| Crystal | Space group | observed | Functional | Average volume per atom [Å3/atom] |
|---|---|---|---|---|
| Al₄Se₃SCl₄ | P3m1 | - | r²SCAN+D3(BJ) | 25.0 |
| Ba6Mg2In | Fmmm | - | PET-OMat-S (machine-learned potential) | 49.1 |
| K2GeF6 | Fm-3m | K2GeF6 (P-3m1): volume 14.13 Å³/atom (diffraction) | HSE06 hybrid DFT | 16.1 |
| Sn₄Bi₂P | R3̄m | - | r2SCAN meta-GGA | 28.8 |